Calculated properties

compound, symmetry, experimental value, method, remark, energy of formation [eV/atom]
zirconium ditelluride, "Cmce, orthorhombic", "ZrTe2 (P-3m1): formation enthalpy -294.1 kJ/mol (powder, 298.15 K, fluorine combustion calorimetry)", PET-MAD-S 1.6 (machine-learned potential), doubtful: it includes the strain energy of another functional's geometry, -1.0
Al3ScN4, "P-43m, cubic", -, MACE-MPA-0 (machine-learned potential), -, -1.4
In4Pd, "C2/m, monoclinic", -, PET-OMat-S (machine-learned potential), -, -0.1
Co3Mo3Ti2, "Amm2, orthorhombic", -, WC, doubtful: it includes the strain energy of another functional's geometry, 0.1
Ag3Sn, Pm-3m, Ag3Sn (Pmmn): formation enthalpy -16.8 kJ/mol (298 K), DFT (PBE), -, 0.0
barium hexafluoroplumbate, "R-3m, rhombohedral", -, SevenNet-0 (machine-learned potential), -, -2.7
CrSr2O4, "Fmmm, orthorhombic", -, DFT (PBEsol), not the ground state; doubtful: it relaxed to a cell whose proportions differ from the given one's by over 8%, -2.6
Fe4Se3Te, "Pmm2, orthorhombic", -, DFT (PBEsol), -, -0.1
HfZrSiGe, "Pmm2, orthorhombic", -, DFT (PBEsol), doubtful: it includes the strain energy of another functional's geometry, -0.6
GaInAg4La2, "R-3m, rhombohedral", -, PET-MAD-S 1.6 (machine-learned potential), -, -0.3
BiSbSeTe2, R3m, -, r²SCAN+D3(BJ), -, -0.3
Ga2AlP2Sb, P3m1, -, r2SCAN meta-GGA, -, -0.4
Pt2S3Se, "P3m1, trigonal", -, PET-OMAD-S (machine-learned potential), doubtful: it includes the strain energy of another functional's geometry, -0.4
CdMgS2, "P3m1, trigonal", -, optB88-vdW, doubtful: it includes the strain energy of another functional's geometry, -1.2
Nb3Hf5C8, "P4mm, tetragonal", -, DFT (PBEsol), -, -0.9
SnGe, "P2/c, monoclinic", -, LAK, doubtful: it includes the strain energy of another functional's geometry, 0.5
Mg4SiGe, "P4/mmm, tetragonal", -, revPBE, -, -0.2
PbCdLi2, "Fm-3m, cubic", -, DFT (PBEsol), -, -0.3
FeAuB8, C2/m, -, DFT (PBEsol), doubtful, 0.2
molybdenum diboride, "P63/mmc, hexagonal", MoB2 (phase not stated): formation enthalpy -23 kcal/mol (298 K), MACE-MPA-0 (machine-learned potential), -, -0.4
Ni2LaGe2, "I4/mmm, tetragonal", -, r²SCAN+rVV10, -, -0.7
Cd2Cu2N, "P4/mmm, tetragonal", -, LAK, doubtful: it includes the strain energy of another functional's geometry, 0.3
AlGa2In2P5, "R3m, rhombohedral", -, DFT-LDA, doubtful: it includes the strain energy of another functional's geometry, -0.3
Zr2FeKO6, "Amm2, orthorhombic", -, r2SCAN meta-GGA, not the ground state; doubtful: it includes the strain energy of another functional's geometry, -2.7